| Crystal | Space group | System | Theory | Remark | Computed VBM–CBM gap [eV] | experimental value |
|---|---|---|---|---|---|---|
| molybdic anhydride | - | ultrathin sheet, in-plane εxx = εyy = +0.75% | GGA-PBE | - | 2.00 | - |
| Mg₅ZnO₆ (magnesium zinc oxide) | P2/m | uniaxial [001] strain of -3.6% | LDA | - | 3.56 | - |
| ZrV2N3 | I4/mmm | - | AM05 | - | 0.00 | - |
| ordered RbSnCl₁.₅I₁.₅ | Pmmm | - | HSE06@PBE | - | 0.66 | - |
| Cd₃SSeTe | P3m1 | -1% isotropic strain within the (112̄0) plane | PBE+D3(BJ) | - | 0.17 | - |
| B1 yttrium(III) nitride | - | - | LDA+SOC | doubtful: the gap is so narrow that the bands may be crossed or inverted | 0.10 | band gap 1.5 eV |
| NaBaHfBiO6 | F-43m | - | GGA-PBE | doubtful | 1.17 | - |
| CaCdGeP₂ | P6₃mc | uniaxial [112̄0] strain of -1% | HSE | - | 0.39 | - |
| lonsdaleite (carbon) | P6₃/mmc | (0001)-plane biaxial strain: +2%, cell clamped out of plane | GW (G0W0@PBE) | - | 4.64 | unstrained C (diamond II, Fd-3m): band gap 5.47 eV |
| β-carborundum | - | (001)-plane biaxial strain: +2%, cell clamped out of plane | GGA-PBEsol | - | 1.07 | unstrained SiC (3C, zincblende, F-43m): band gap 2.4 eV (298 K) |
| ordered Mg₀.₅Zn₀.₅O | Pmc2₁ | - | GW (G0W0@PBEsol) | - | 3.94 | Mg0.5Zn0.5O (alloy, P63mc): band gap 4.5 eV (film) |
| In₆GaPAs₆ | Imm2 | strained +2.4% in shear between [010] and [001] | LDA | - | 0.00 | - |
| ZnIn2Te4 | I-4 | -1.6% biaxial strain in the (001) plane | HSE06@PBE | - | 1.42 | unstrained ZnIn2Te4 (I-4): band gap 1.4 eV (roughly, a direct gap, at an unstated temperature, by optical absorption) |
| common salt | - | uniaxial [001] strain of +2% | HSE06@PBE | - | 6.43 | unstrained NaCl (cubic, Fm-3m): band gap 8.8 eV |
| ordered Ba₀.₅Sr₀.₅TiO₃ | Cm | strained +4.5% in shear between [100] and [010] | HSE03 | - | 3.15 | Ba0.5Sr0.5TiO3 (alloy, Pm-3m): optical gap 3.96 eV (film) |
| GaY₃N₄ (gallium yttrium nitride) | Pm | - | HSE06@PBE | - | 2.16 | - |
| ordered In₀.₂Ga₀.₄Al₀.₄Sb | Cm | - | GGA-PBE | - | 0.19 | - |
| AgBS2 | I-42d | - | PBE0@PBE | - | 3.80 | - |
| CoPt2NiSi4 | Pm | - | r²SCAN+rVV10 | - | 0.00 | - |
| ordered Mg₀.₂₅Cd₀.₅Zn₀.₂₅S | Pm | - | GGA-PBEsol | - | 1.65 | - |
| Sr-åkermanite (distrontium magnesium disilicate) | - | keeping the Sr₂MgGe₂O₇ lattice | LAK | - | 4.84 | unstrained Sr2MgSi2O7 (P-421m): optical gap 7.0 eV (roughly, between 10 K and room temperature, from the excitation spectra of Eu²⁺) |
| WHfS₃Se | P3m1 | - | PBE+D3(BJ) | - | 0.00 | - |
| InGaSTe2 | - | sheet, on the lattice of InSbSTe2 | HSEsol | - | 0.00 | - |
| PbMgSe₂ (lead magnesium selenide) | R3̄m | - | GGA-PBEsol | - | 0.64 | - |
| potassium iodide | Fm3̄m | - | r²SCAN | - | 4.58 | band gap 6.0 eV (rocksalt) |
| ordered Sn₀.₅Ge₀.₅ | I4̄m2 | uniaxial [110] strain of +2% | GGA-PBE | - | 0.00 | - |
| PbSc2TiO6 | R32 | at 3 GPa | HSE | - | 2.48 | - |
| orthorhombic-I hafnium(IV) oxide | Pbca | +0.8% isotropic strain within the (001) plane | HSE06@PBE | - | 5.85 | unstrained HfO2 (phase not stated): band gap 5.68 eV |
| ordered WS₁.₂₅Se₀.₇₅ | P3m1 | -0.5% isotropic strain within the (0001) plane | r²SCAN+rVV10 | - | 0.85 | - |
| SnSiO4 | P2 | +1.5% uniaxial strain along [100] | GGA-PBEsol | - | 2.15 | - |
| NaBaZrTaO₆ | F4̄3m | - | HSE | - | 4.25 | - |
| vacancy-ordered double perovskite cesium chlorostannate | - | - | GGA-PBEsol | - | 2.58 | band gap 3.9 eV (vacancy-ordered double perovskite) |